Crystal; Symmetry; Case; Method; Cell volume per atom [Å^3/atom]; measured
MoN; P63/mmc; under biaxial strain of -0.8% in the (0001) plane; DFT (PBEsol); 9.7; unstrained MoN (P63mc): volume 10.01 Å³/atom (diffraction)
Ruddlesden-Popper CoLa2O4; I4/mmm; -; MACE-MPA-0 (machine-learned potential); 13.8; CoLa2O4 (Cmce): volume 13.50 Å³/atom (diffraction)